According to DFT-PBE, γ′-Fe4C (+1.5% uniaxial strain along [111]) has a volume of 10.8 Å³ per atom.
At the DFT-PBEsol level, Pb5SnS4Se2 (P1) (-0.5% biaxial strain in the (001) plane) shows a volume of 26.0 Å³ per atom.
According to DFT-PBE, B1 tantalum carbide has a density of states within about 0.2 eV of the Fermi level of 0.321 states/eV per atom, a mean Fermi velocity of 9.455 10⁵ m/s, a shear modulus (Hill average) of 221.7 GPa, a Young's modulus (Hill average) of 543.5 GPa, an elastic constant C11 of 729.5 GPa and an elastic constant C12 of 131.0 GPa. In experiments on it, the shear modulus is 221 GPa, the Young's modulus is 560 GPa, the C11 is 550 GPa (B1, single crystal, neutron data) and the C12 is 150 GPa (B1, single crystal, neutron data).
According to DFT-PBEsol, B2 MgRh has a bulk modulus of 129 GPa.
At the DFT-HSE06 level, monoclinic Cr3Te4 (no spin) shows a theoretical band gap of 0.00 eV.
At the DFT-PBE level, NiPt3Ge2Si2 (Pm) (+2.4% uniaxial strain along [010]) shows a lattice constant a of 5.595 Å, a lattice constant b of 3.696 Å, a lattice constant c of 5.988 Å, a density of 11.34 g/cm³, a mean distance to the nearest neighbour of 2.424 Å and a shortest distance from Ni to its first shell of neighbours of 2.431 Å.
At the rVV10 level, ordered W0.75Mo0.25Se1.75Te0.25 (Cm) (+2.25% shear strain between [001] and [010]) (remark: doubtful: the k-points may have missed a band edge, or a crossing of bands) shows an electron effective mass of 0.60 electron masses.
At the PET-OMat-S (machine-learned potential) level, GaAgCs2Cl6 (P4/mmm) shows a shear modulus (Hill average) of 10.28 GPa, a Young's modulus (Hill average) of 26.10 GPa, an elastic constant C11 of 43.56 GPa, an elastic constant C12 of 14.98 GPa, an elastic constant C13 of 11.17 GPa and an elastic constant C33 of 20.81 GPa.
At the DFT-PBEsol level, AgZr2 (I4/mmm) (at 6 GPa) shows a change in volume of -4.926 %.
At the WC level, WVO5 (I4mm) (on the lattice of HfWO5) shows a magnetic moment of 0.14 μB per atom.
According to DFT-PBE, InGa5N6 (P2/m) has a mean distance from the Ga site to its 6 nearest neighbours of 2.185 Å.
According to DFT-PBEsol, tantalum pentoxide (Pbam) has a formation energy of -2.81 eV per atom. Measurements on Ta2O5 (phase not stated) find a formation enthalpy of -2091.6 kJ/mol (298 K).
According to DFT (LDA), glaserite-type K1.5Na0.5SeO4 (+3% uniaxial strain along [1-100]) has a theoretical smallest direct gap of 3.732 eV.
At the DFT-PBE level, Al2IrLi (Fm-3m) shows a formation energy of -0.72 eV per atom.
At the SevenNet-0 (machine-learned potential) level, ordered In0.5Sc0.25Al0.25N (P3m1) shows a volume of 14.3 Å³ per atom.
According to MACE-MPA-0 (machine-learned potential), ordered ScAl0.5Ga0.5O3 (Cm) has a shear modulus (Hill average) of 59.26 GPa, a Young's modulus (Hill average) of 156.6 GPa, a Poisson's ratio (Hill average) of 0.322, a longitudinal speed of sound in a polycrystal of 7.375 km/s, a transverse speed of sound in a polycrystal of 3.782 km/s and an elastic Debye temperature of 561.6 K.
According to SevenNet-l3i5 (machine-learned potential), SnHfO4 (P21/c) (+2% uniaxial strain along [001]) has a volume of 12.8 Å³ per atom.
According to MACE-MPA-0+D3(BJ) (machine-learned potential), ordered InP0.5As0.25Sb0.25 (P-42m) has a shear modulus (Hill average) of 21.67 GPa, a Young's modulus (Hill average) of 58.00 GPa, an elastic constant C11 of 77.72 GPa, an elastic constant C12 of 52.25 GPa, an elastic constant C13 of 50.89 GPa and an elastic constant C33 of 74.91 GPa.
At the DFT-r2SCAN level, ordered Zr0.5Ti0.5O2 (C2/m) shows a theoretical band gap of 3.16 eV. As measured, Zr0.5Ti0.5O2 (alloy, Pbcn) has a band gap of 3.65 eV (diffuse reflectance at room temperature).
According to DFT-PBE, CuCrAsI (R3m) (+3% biaxial strain in the (0001) plane) has a lattice constant a of 4.027 Å, a lattice constant c of 20.06 Å, a density of 5.611 g/cm³, a mean distance to the nearest neighbour of 2.463 Å, a shortest distance from I to its first shell of neighbours of 2.674 Å and a longest distance from I to its first shell of neighbours of 2.674 Å.
According to DFT-PBEsol, α-NaAlO2 (R-3m) (-1% uniaxial strain along [1-100]) has an energy relative to the unstrained cell of 0.906 meV/atom and a uniaxial stress, positive in tension of -3.090 GPa.
At the revTPSS level, InAlSb2 (P-4m2) shows a hole mass (harmonic mean over directions) of 0.107 m_e.
According to DFT-PBE, cubic perovskite cesium lead iodide has an electron effective mass of 0.18 electron masses.
At the DFT-PBE level, ordered CdSe0.5Te0.5 (P3m1) (+2.25% biaxial strain in the (0001) plane, other dimensions held) shows a mean distance to the nearest neighbour of 2.761 Å, a shortest distance from Cd to its first shell of neighbours of 2.706 Å and a longest distance from Cd to its first shell of neighbours of 2.888 Å.
At the DFT-PBE level, ordered GeS0.5Se0.5 (R-3m) (at 6 GPa) shows a change in volume of -7.882 %.
According to DFT (LDA), SnZrS4 (C2/m) has a formation energy of -1.19 eV per atom.
At the rSCAN level, ordered Mo0.5W0.5S0.5Se1.5 (P3m1) (remark: doubtful: it includes the strain energy of another functional's geometry) shows a formation energy of -0.76 eV per atom.
According to DFT-PBEsol, MoNbSi4 (Amm2) has a density of states within about 0.2 eV of the Fermi level of 0.597 states/eV per atom.
According to RPBE, GeSi2O6 (C2) has an electron effective mass of 0.60 electron masses.
According to GFN1-xTB (tight binding), Si5C4Ge (R3m) (at 4 GPa) has a volume of 13.2 Å³ per atom.
At the DFT-PBE level, VScSi2 (Pmn21) (+1% biaxial strain in the (001) plane) shows a lattice constant a of 3.657 Å, a lattice constant b of 6.822 Å, a lattice constant c of 5.024 Å, a density of 4.029 g/cm³, a mean distance to the nearest neighbour of 2.499 Å and a shortest distance from Si to its first shell of neighbours of 2.412 Å.
According to DFT (LDA), Mo3TaSe5Te3 (Pm) has a volume of 21.7 Å³ per atom.